- TaC (P63/mmc), (11-20) surface, 5.6 Å film: GGA-PBE workfunction 4.01 eV [measured: TaC (Fm-3m): work function 3.8 eV]
- scheelite hafnium germanate, (001) surface plane, 5.3 Å thick film: GGA-PBE calculated energy band gap 3.17 eV
- Al3P2As (Imm2), (010) surface, 5.9 Å film: TPSS E_vac − E_VBM 5.39 eV
- O5TaV (No. 11): r²SCAN cell volume per atom 12.9 A^3/atom [measured: O5TaV (Pnma): volume 16.19 Å³/atom (diffraction)]
- rubidium fluoride (RbF), (001) surface slab, t ≈ 11 Å, outermost Rb atoms replaced with Ag: DFT-LDA calculated E_g^dir 2.393 eV
- Bi2I2SSe (No. 26): r²SCAN ΔE_f -0.56 eV per atom
- LaMg3 (No. 225), (110) surface plane, 10.5 Å thick film: GGA-PBEsol calculated energy band gap 0.00 eV [measured: bulk LaMg3 (Fm-3m): band gap 0 eV (a metal, no gap)]
- AlBN2 (R3m), (11-20) surface, 8.6 Å film: HSE06@PBE CBM depth below vacuum 2.16 eV
- AgCuSn, (001) surface slab, around 13 Å in thickness: GGA-PBE calculated energy band gap 0.00 eV
- GeSiO4 (Cmmm), Bi substituting for Ge, 1 in 4: HSEsol (remark: doubtful) calculated largest spacing between adjacent energy levels near the Fermi level 1.727 eV, total spin moment m_s of the cell 0.000 μ_B, maximum spin magnetic moment on a single atom 0.000 μ_B
- CdS2Zn (No. 156): PET-OMat-S (machine-learned potential) ΔE_f -0.70 eV per atom
- CdCl2-type CdBr2 (R-3m), sheet, 1 layer: DFT-LDA cleaving energy 0.12 J/m²
- Pt2SeTe3 (No. 8): GGA-PBEsol DOS near E_F (about ±0.2 eV) 0.388 states/eV per atom
- NbO5V (No. 9): GGA-PBEsol a-axis length 12.33 angstrom, b lattice parameter 4.775 angstrom, length of lattice vector c 5.491 angstrom, angle between the a and c axes of the conventional cell 104.5 °
- Bi2OS2 (P4/nmm), sheet, 2 layers: DFT-LDA E_vac − E_VBM 5.28 eV
- Ag2In (No. 160), (11-20) surface plane, 7.6 Å thick film: DFT-LDA mean nearest-neighbour distance 2.753 angstrom, distance between the top and bottom atomic planes of the slab 6.519 angstrom, shortest nearest-neighbor distance 2.723 angstrom
- AlIn3O6 (No. 8): GGA-PBEsol (remark: doubtful) hole effective mass (harmonic mean over directions) 3.506 mₑ
- InSSbTe2 (No. 160): PBEsol+D3(BJ) cell volume per atom 26.6 A^3/atom
- BrCs2I (No. 123): GGA-PBEsol B_0 11 GPa
- α-LiNOSi: HSE06@PBE calculated largest spacing between adjacent energy levels near the Fermi level 6.856 eV, calculated E_LUMO − E_HOMO 6.856 eV
- CuAu-type NiPt, (110) surface plane, 11.4 Å thick film: GGA-PBEsol mean nearest-neighbour distance 2.570 angstrom, distance between the top and bottom atomic planes of the slab 9.442 angstrom, shortest nearest-neighbor distance 2.539 angstrom
- SnSiO4 (C2221): GGA-PBEsol shear modulus (VRH average) 15.78 GPa, Hill-averaged Young's modulus 30.44 GPa, max. Γ phonon freq. (computed cell) 1036 cm⁻¹, v_L (polycrystal) 2.915 km/s, transverse sound velocity v_t of the polycrystalline aggregate 2.096 km/s, elastic Debye temperature θ_D 266.5 K
- VSe2 (P-3m1), sheet, 2 layers: vdW-DF-cx (remark: doubtful) net magnetic moment μ 0.00 Bohr magnetons per atom
- palladium diphosphide (PdP2) (No. 15), (001) surface plane, 12.4 Å thick film: HSE workfunction 5.23 eV